Simulation summary

Calculations on Hf2TiN3 (P-3m1, No. 164) with GGA-PBEsol yield a density of states within about 0.2 eV of the Fermi level of 0.336 states/eV per atom, a shear modulus (Hill average) of 179.0 GPa, a Young's modulus (Hill average) of 444.1 GPa, an elastic constant C11 of 511.1 GPa, an elastic constant C12 of 146.6 GPa and an elastic constant C13 of 194.4 GPa.

Calculations on NbRuAl2 (I-4m2) with r²SCAN yield an energy of formation of -0.4 eV per atom.

Calculations on RbN3 (P4/mmm) (+3% biaxial strain in the (100) plane, other dimensions held) with r²SCAN yield a mean distance to the nearest neighbour of 1.680 Å, a shortest distance from N to its first shell of neighbours of 1.183 Å and a longest distance from N to its first shell of neighbours of 1.183 Å.

With HSE06+D3(BJ), we obtain for rutile stannic oxide a calculated band gap of 2.8 eV. In experiments on SnO2 (P42/mnm), the band gap is 3.6 eV (bulk).

Calculations on B2 ScCu (Pm-3m, No. 221) with rVV10 yield a volume of 17 Å³ per atom. In experiments on it, the volume is 17.26 Å³/atom (diffraction).

With GGA-PBEsol, we obtain for A15 Nb3Sb a bulk modulus of 189 GPa.

With WC, we obtain for cubic BAs (F-43m) (-1.5% biaxial strain in the (001) plane) a mean electron mass of 0.29 electron masses.

Calculations on alpha-lithia (at a pressure of 2.5 GPa) with GGA-PBEsol yield a lattice constant a of 4.543 Å, a density of 2.117 g/cm³, a mean distance to the nearest neighbour of 1.967 Å, a shortest distance from Li to its first shell of neighbours of 1.967 Å, a longest distance from Li to its first shell of neighbours of 1.967 Å and a change in volume of -2.761 %. When Li2O (Fm-3m) at ambient pressure is measured, the density is 2.013 g/cm³ (given as specific gravity). When Li2O (antifluorite, Fm-3m) at ambient pressure is measured, a = 4.628 Å.

With GGA-PBE, we obtain for TiBr2 (titanium(II) bromide) (Fm-3m, No. 225) a largest spin moment on one atom of 1.440 μB.

With WC, we obtain for carobbiite (potassium fluoride) (ε_biax = -1.5% in the (001) plane) a calculated smallest direct gap of 6.364 eV. Experiment gives unstrained KF (rock salt, Fm-3m) a band gap of 10.8 eV (mostly low-temperature values).

With PET-OMAD-S (machine-learned potential), we obtain for MgTiB4 (Pmmm, No. 47) a volume of 9 Å³ per atom.

Calculations on Ti2NbRu3 (P4/mmm, No. 123) with GGA-PBEsol yield a volume of 15 Å³ per atom.